Calculated properties

According to PBE, CoTiSi in P$\bar{6}$2m (-4.5% biaxial strain in the (0001) plane) has a density of states N(E) averaged over approximately E$_{F}$ ± 0.2 eV of 0.552 states/eV per atom.

At the r2SCAN level, a 2D sheet of Mo$_{2}$S$_{3}$Te (+3% biaxial strain in its plane) shows a direction-averaged hole mass m$_{h}$ (harmonic mean) of 1.885 mₑ, an energy difference ΔE with respect to the unstrained lattice of 24.50 meV atom⁻¹ and an average in-plane stress (tensile positive) of 4.154 N/m.

According to optB88-vdW, Ni$_{5}$PtCoMn in Pmmm (-1.5% biaxial strain in the (001) plane) has a density of states N(E) averaged over approximately E$_{F}$ ± 0.2 eV of 1.326 states/eV per atom, a near-E$_{F}$ spin polarization of -35.58 % and a maximum local spin moment of 3.181 μ_B.

According to r2SCAN, BaFe3Mn4O12 in Im-3 has a net spin moment of 0.00 Bohr magnetons per atom.

At the HSE06@PBE level, Ca$_{3}$SiO in Imma shows a calculated E$_{g}$ of 0.81 eV. Experimentally, Ca3SiO (Imma) has a band gap of 0.87 eV (powder, diffuse reflectance).

At the PBEsol level, PdFeOSe in Pm (remark: doubtful: it includes the strain energy of another functional's geometry) shows an E$_{form}$ of -0.35 eV atom⁻¹.

At the LDA level, paramelaconite (Cu$_{4}$O$_{3}$) (+3.6% biaxial strain in the (001) plane) shows a density of states N(E) averaged over approximately E$_{F}$ ± 0.4 eV of 0.472 states/eV per atom, a near-E$_{F}$ spin polarization of 2.01 %, a maximum local spin moment of 0.139 μ_B, an energy difference ΔE with respect to the unstrained lattice of 8.905 meV atom⁻¹ and an average of the two in-plane principal stresses (tension taken as positive) of 4.115 GPa. In experiments on unstrained Cu4O3 (I41/amd), the ordered moment is 0.46 μB (single crystal, for Cu, single-crystal neutron diffraction).

At the r²SCAN+rVV10 level, a sheet of GeSb2S4 (remark: doubtful) shows an ionization energy of 5.16 eV.

At the WC level, MnHfGe in P$\bar{6}$2m (+1.5% uniaxial strain along [0001], other dimensions held) (remark: doubtful: the result may owe much to the strain of another method's geometry) shows a net spin moment of 0.60 Bohr magnetons per atom.

According to PBE, Si$_{2}$CN$_{4}$ in Aea2 (+1.2% biaxial strain in the (001) plane) has a lattice parameter a of 5.594 angstrom, a cell parameter along the b axis of 14.17 angstrom, a length of lattice vector c of 4.865 angstrom, a D$_{calc}$ of 2.139 g/cc, an average nearest-neighbor distance of 1.508 angstrom and a shortest C–neighbor distance in the first coordination shell of 1.216 angstrom. As measured, Si2CN4 (Aea2) has a = 5.44, b = 13.58, c = 4.81 Å (powder, diffraction, on the paper's own axes).

At the LDA level, MoWO$_{4}$ in P$\bar{6}$m2 shows a direction-averaged hole mass m$_{h}$ (harmonic mean) of 0.475 mₑ.

At the PBE level, V3CrSi3 in C2/m shows a cell volume per atom of 13.3 A^3/atom.

According to PBEsol, Al3P2As in P3m1 (remark: doubtful: it includes the strain energy of another functional's geometry) has an E$_{form}$ of -0.52 eV atom⁻¹.

At the EAM (force field) level, Cu$_{3}$Ni$_{2}$ in R$\bar{3}$m (+2% uniaxial strain along [0001]) shows a cell volume per atom of 11.7 A^3/atom.

At the vdW-DF-cx level, AlBNSb in Cm (-0.75% uniaxial strain along [010]) shows a cell volume per atom of 15.8 A^3/atom.

At the PBEsol level, PbCdSeTe in P3m1 shows an electron effective mass m* of 0.16 mₑ.